| compound | symmetry | system | theory | remark | result | experiment |
|---|---|---|---|---|---|---|
| Cd$_{2}$S$_{3}$Sn | C2/m, No. 12 | ordered variant in Immm | r²SCAN+SOC | - | density of states within about 0.4 eV of the Fermi level 0.095 states/eV per atom | - |
| S$_{7}$Sn$_{3}$TaTe | P3m1, No. 156 | - | DFT (LDA) | - | calculated band gap 0.0 eV | - |
| CrMn3Ni2 | Amm2 | +1.6% biaxial strain in the (001) plane | DFT-r2SCAN | - | volume 11 Å³ per atom | - |
| Pb4Si3 | R3m | - | DFT-r2SCAN | - | volume 31 Å³ per atom | - |
| Mn3B4 | Immm | -1% biaxial strain in the (010) plane | DFT-r2SCAN | - | calculated band gap 0.0 eV | unstrained Mn3B4 (Immm): band gap = 0 eV (metallic, no gap) |
| GeN$_{2}$Ti$_{4}$ | Cmcm, No. 63 | - | DFT-PBEsol | - | density of states within about 0.4 eV of the Fermi level 0.488 states/eV per atom | - |
| PbSnTe$_{2}$ | Pmm2, No. 25 | - | DFT-HSE06 | - | volume 33 Å³ per atom | - |
| CdHg$_{2}$O$_{3}$ | Cmc2$_{1}$, No. 36 | - | DFT-PBEsol | - | density 9.079 g/cm³; mean distance to the nearest neighbour 2.200 Å; lattice constant a 11.14 Å; lattice constant b 6.486 Å; mean distance from the Cd site to its 4 nearest neighbours 2.193 Å | - |
| Al$_{2}$As$_{2}$ORb$_{2}$ | C2/m, No. 12 | - | DFT-PBEsol | - | lowest optical phonon at the zone centre (negative if imaginary) 59.51 cm⁻¹; onset of strong absorption (10 per μm) 2.762 eV; reflectance at 589 nm 25.13 %; refractive index at 589 nm 3.004; extinction coefficient at 589 nm 0.135; refractive index at 193 nm 1.595 | - |
| AgCuGa$_{2}$O$_{4}$ | P$\bar{6}$m2, No. 187 | - | WC | - | calculated band gap 0.4 eV | - |
| CoGeIrMn | F$\bar{4}$3m, No. 216 | - | PET-OMat-S (machine-learned potential) | - | longitudinal speed of sound in a polycrystal 4.835 km/s; transverse speed of sound in a polycrystal 2.396 km/s; elastic Debye temperature 338.4 K | - |
| Pb$_{2}$S$_{4}$SnZn | C2/m, No. 12 | - | PET-OMat-S (machine-learned potential) | doubtful: it relaxed to a cell whose proportions differ from the given one's by over 8%; without LO-TO splitting | highest zone-center phonon frequency 378 cm⁻¹ | - |
| NaCl-type CuH | - | - | AM05 | - | calculated band gap 0.0 eV | - |
| CBr3F3Ge | C2/m | - | DFT (LDA) | - | mean electron effective mass 1.59 electron masses | - |
| AsBBaIr$_{2}$ | I4mm, No. 107 | strained +5.4% in shear between [110] and [001] | AM05 | - | density of states within about 0.2 eV of the Fermi level 0.285 states/eV per atom | - |
| ordered Mg$_{0.4}$Zn$_{0.6}$Se$_{0.8}$Te$_{0.2}$ | Imm2, No. 44 | - | DFT-PBEsol | - | calculated smallest direct gap 1.237 eV | - |
| O$_{3}$PbTi | Amm2, No. 38 | - | DFT (LDA) | doubtful: it includes the strain energy of another functional's geometry | formation energy -2.6 eV per atom | O3PbTi (P4mm): formation enthalpy = -1194 kJ/mol (298 K, Kubaschewski's thermochemical tables) |
| Pb$_{3}$Se$_{4}$ | Pbam, No. 55 | - | B3PW91 | - | calculated smallest direct gap 0.489 eV | - |
| Cu$_{3}$FeZr$_{4}$ | P4/mmm, No. 123 | - | DFT-PBEsol | - | density of states within about 0.2 eV of the Fermi level 1.084 states/eV per atom; spin polarisation near the Fermi level 8.22 %; shear modulus (Hill average) 32.55 GPa; Young's modulus (Hill average) 90.43 GPa; elastic constant C11 169.6 GPa; elastic constant C12 116.4 GPa | - |
| Cu$_{3}$Pd$_{5}$ | I4mm, No. 107 | - | PET-MAD-S 1.6 (machine-learned potential) | - | elastic constant C44 81.25 GPa; Poisson's ratio (Hill average) 0.343; longitudinal speed of sound in a polycrystal 4.611 km/s; transverse speed of sound in a polycrystal 2.257 km/s; elastic Debye temperature 315.3 K | - |
| ZrAl3-type InPd$_{3}$ | - | uniaxial strain ε = +0.5% along [001] | DFT-r2SCAN | doubtful: the average over energy may be far from the value at the Fermi level itself, and can even change the other way | density of states within about 0.2 eV of the Fermi level 0.357 states/eV per atom | - |
| Al$_{2}$Co$_{3}$Ru | Cm, No. 8 | keeping the Co$_{3}$NiAl$_{2}$ lattice | HISS | doubtful: the cell isn't fully relaxed | calculated band gap 0.0 eV | - |
| FeGaO$_{4}$ | I4$_{1}$md, No. 109 | - | CHGNet 0.3.0 (machine-learned potential) | - | volume 10 Å³ per atom | - |
| ordered Cd$_{0.2}$Zn$_{0.8}$S$_{0.4}$Te$_{0.6}$ | Cm, No. 8 | - | Stillinger-Weber (force field) | - | bulk modulus 74 GPa | - |
| SSe$_{4}$TeZn$_{6}$ | P3m1, No. 156 | - | DFT-PBEsol | - | hole mass (harmonic mean over directions) 0.268 m_e | - |
| Hf$_{2}$O$_{6}$PbSr | Imm2, No. 44 | - | AM05 | - | mean electron effective mass 0.46 electron masses | - |
| FK$_{3}$O$_{4}$W | P$\bar{4}$3m, No. 215 | - | DFT-r2SCAN | - | mean electron effective mass 0.63 electron masses | - |
| CaO$_{5}$PdSr$_{2}$ | Immm, No. 71 | - | vdW-DF | - | density of states within about 0.2 eV of the Fermi level 0.240 states/eV per atom | - |
| NNbTi | P4/nmm, No. 129 | - | DFT-r2SCAN | - | density of states within about 0.2 eV of the Fermi level 0.410 states/eV per atom; shear modulus (Hill average) 92.28 GPa; Young's modulus (Hill average) 244.0 GPa; elastic constant C11 384.8 GPa; elastic constant C12 173.7 GPa; elastic constant C13 145.6 GPa | - |
| Al$_{6}$AsBi$_{2}$Ti$_{15}$ | Fmmm, No. 69 | - | DFT-r2SCAN | - | density 5.634 g/cm³; mean distance to the nearest neighbour 2.782 Å; lattice constant a 5.710 Å; lattice constant b 16.55 Å; lattice constant c 17.13 Å; mean distance from the Al site to its 12 nearest neighbours 2.831 Å | - |
| IrLiNbTl | F$\bar{4}$3m, No. 216 | - | PET-OMAD-S (machine-learned potential) | - | formation energy -0.1 eV per atom | - |
| ordered Zr$_{0.5}$Ti$_{0.5}$PdCuAl | P$\bar{4}$m2, No. 115 | uniaxial strain ε = +2.25% along [001] | DFT-r2SCAN | - | mean transverse strain -0.934 % | - |